{"formula": "orthorhombic PtSi", "sg": "Pnma", "case": "(010) surface, 5.5 Å film", "observed": "PtSi (Pnma): work function 4.97 eV", "xc": "r²SCAN+rVV10", "work function [eV]": 5.0}
{"formula": "CdSiCTe", "sg": "P3m1", "case": "Ga-for-Si substitution, 1 of 9 replaced", "xc": "GGA-PBEsol", "remark": "doubtful", "mean distance from the doped site to its nearest neighbour [Å]": 1.906}
{"formula": "LiTi3S6 (lithium titanium sulfide)", "sg": "P-3m1", "case": "Zr-for-Ti substitution (site 1 of 2), 1 of 12 replaced", "xc": "GFN1-xTB (tight binding)", "remark": "doubtful: it relaxed to a cell whose proportions differ from the given one's by over 8%", "density of states within about 0.4 eV of the Fermi level [states/eV per atom]": 0.800}
{"formula": "B20 NiSi", "xc": "GGA-PBE", "density of states within about 0.4 eV of the Fermi level [states/eV per atom]": 0.359}
{"formula": "rock-salt LuN(001) slab", "case": "11.9 Å thick", "observed": "bulk LuN (rock-salt, Fm-3m): band gap 1.55 eV", "xc": "HSE06+D3(BJ)", "calculated band gap [eV]": 1.1}
{"formula": "ZrTe2 (zirconium telluride)", "sg": "P-3m1", "case": "2D slab, 3-layer", "xc": "PBE+D3(BJ)", "cleavage energy [J/m2]": 0.6}
{"formula": "YAlSi (yttrium aluminum silicide)", "sg": "Cmcm", "case": "(100) surface plane, 6.0 Å thick", "xc": "GGA-PBE", "density of states within about 0.2 eV of the Fermi level [states/eV per atom]": 0.473}
{"formula": "In3PAs2(100) slab", "sg": "Imm2", "case": "6.4 Å thick", "xc": "GGA-PBE", "ionization potential [eV]": 4.9}
{"formula": "intermetallic TaOs2Al", "sg": "Fm-3m", "case": "Ga-for-Al substitution, 1 of 8 replaced", "xc": "MACE-MPA-0 (machine-learned potential)", "substitution energy [eV]": 1.0}
{"formula": "SnSr2SbP2", "sg": "P4mm", "xc": "r²SCAN+SOC", "volume [Å³/atom]": 29}
{"formula": "AlGa2As2Sb(100) slab", "sg": "Pmn21", "case": "4.1 Å thick", "xc": "SevenNet-l3i5 (machine-learned potential)", "surface energy [J/m2]": 0.5}
{"formula": "Ni2PtIrCo4Si8", "sg": "Cm", "xc": "PET-OMat-S (machine-learned potential)", "bulk modulus [GPa]": 182}
{"formula": "SrPdPtAs2 (strontium palladium platinum arsenide)", "sg": "Cmme", "case": "Zn-for-Pt substitution, 1 of 6 replaced", "xc": "SCAN", "remark": "doubtful: it includes the strain energy of another functional's geometry", "substitution energy [eV]": 1.1}
{"formula": "ordered In0.5Al0.5N", "sg": "Pna21", "observed": "In0.5Al0.5N (alloy, wurtzite, P63mc): optical gap 2.56 eV (film, sputtered on sapphire, degenerate n-type 10^20-10^21 cm-3, Burstein-Moss shifted)", "xc": "r²SCAN", "calculated band gap [eV]": 2.1}
{"formula": "AlP (aluminum phosphide)", "case": "slab model of the (110) surface, roughly 10 Å in thickness, outermost P sites occupied by Sb", "xc": "GGA-PBEsol", "mean distance to the nearest neighbour [Å]": 2.389, "height between the outermost atoms [Å]": 8.960, "distance from a replaced site to the nearest atom of the rest of the film [Å]": 2.572}
{"formula": "InGaAlAs3 (indium gallium aluminum arsenide)", "sg": "P3m1", "case": "(11-20) surface plane, 6.2 Å thick", "xc": "PBE+D3(BJ)", "remark": "doubtful: it includes the strain energy of another functional's geometry", "surface energy [J/m2]": 0.8}
{"formula": "TiVCo2Si2 (titanium vanadium cobalt silicide)", "sg": "Pmn21", "case": "(100) surface plane, 7.2 Å thick", "xc": "MACE-MPA-0 (machine-learned potential)", "surface energy [J/m2]": 2.7}
{"formula": "SnGe2SiO8", "sg": "Cmm2", "xc": "GGA-PBEsol", "shear modulus (Hill average) [GPa]": 130.0, "Young's modulus (Hill average) [GPa]": 328.7}
{"formula": "ordered GaSe0.5S0.5", "sg": "P3m1", "case": "2D slab, 3-layer", "xc": "HSE06@PBE", "remark": "doubtful", "electron affinity [eV]": 3.8}
{"formula": "Pb3STe2", "sg": "P-3m1", "xc": "GGA-PBE", "lattice constant a [Å]": 4.505, "lattice constant c [Å]": 11.05, "density [g/cm³]": 7.770, "mean distance to the nearest neighbour [Å]": 3.154, "shortest distance between two atoms [Å]": 3.052}
{"formula": "rock-salt CsBr", "sg": "Fm-3m", "observed": "CsBr (CsCl structure, Pm-3m): shear modulus 8.84 GPa (293 K, Hill average of single-crystal constants, ultrasonic pulse), Young's modulus 22.39 GPa (polycrystal, 298 K, Voigt-Reuss-Hill average of single-crystal constants, from single-crystal elastic constants); CsBr (cubic, Pm-3m): Poisson's ratio 0.26 (293 K, polycrystal average from single-crystal data)", "xc": "PET-OMat-S (machine-learned potential)", "shear modulus (Hill average) [GPa]": 5.17, "Young's modulus (Hill average) [GPa]": 13.36, "elastic constant C11 [GPa]": 23.53, "elastic constant C12 [GPa]": 4.34, "elastic constant C44 [GPa]": 3.33, "Poisson's ratio (Hill average)": 0.292}
{"formula": "La2O2Se", "sg": "C2/m", "case": "neutral O vacancy, biaxially strained by +1% in the (10-10) plane, cell of 30 atoms", "xc": "GGA-PBEsol", "mean outward shift of the defect site's first shell of neighbours [Å]": 0.114, "largest shift of a host atom [Å]": 0.125}
{"formula": "ScAl", "sg": "R-3m", "case": "under +4.5% of biaxial strain in the (111) plane", "xc": "GGA-PBEsol", "density of states within about 0.4 eV of the Fermi level [states/eV per atom]": 0.593}
{"formula": "ordered Hf0.5Zr0.5C", "sg": "R-3m", "case": "O-for-C substitution, 1 of 14 replaced", "xc": "LDA", "density of states within about 0.4 eV of the Fermi level [states/eV per atom]": 0.161}
{"formula": "TaWN2 (tantalum tungsten nitride)", "sg": "P3m1", "case": "(11-20) surface plane, 6.0 Å thick", "xc": "LDA", "calculated band gap [eV]": 0.0}
{"formula": "ordered In0.5Ga0.5S", "sg": "P63mc", "case": "2D slab, 2-layer", "xc": "HSE06@PBE", "remark": "doubtful", "ionization potential [eV]": 6.8}
{"formula": "Zn2SSe", "sg": "R3m", "case": "neutral Se vacancy (site 1 of 2), 32-atom cell", "xc": "r²SCAN", "calculated widest gap near the Fermi level [eV]": 1.856, "calculated gap between filled and empty levels [eV]": 1.856}
{"formula": "PtSeTe", "sg": "P3m1", "case": "neutral Pt antisite on the Se site, periodic cell with 27 atoms", "xc": "GGA-PBEsol", "mean outward shift of the defect site's first shell of neighbours [Å]": -0.025, "largest shift of a host atom [Å]": 0.164}
{"formula": "HgZn2SeTe2", "sg": "Cm", "case": "Ag substituting for Hg, under +4.5% of biaxial strain in the (10-10) plane (on the ordered crystal's own axes), 1 in 4", "xc": "r²SCAN", "substitution energy [eV]": 0.7}
{"formula": "intermetallic Ni2Cu3", "sg": "C2/m", "xc": "MEAM (force field)", "volume [Å³/atom]": 11}
{"formula": "Pb2SeS", "sg": "P4/mmm", "observed": "PbS0.5Se0.5 (alloy, Fm-3m): band gap 0.33 eV (300 K)", "xc": "HSE06@PBE", "calculated band gap [eV]": 0.7}
{"formula": "GaBAs2", "sg": "P3m1", "case": "Te-for-As substitution (next to 4 B), doped with 25% tellurium", "xc": "revTPSS", "remark": "doubtful", "density of states within about 0.4 eV of the Fermi level [states/eV per atom]": 0.162}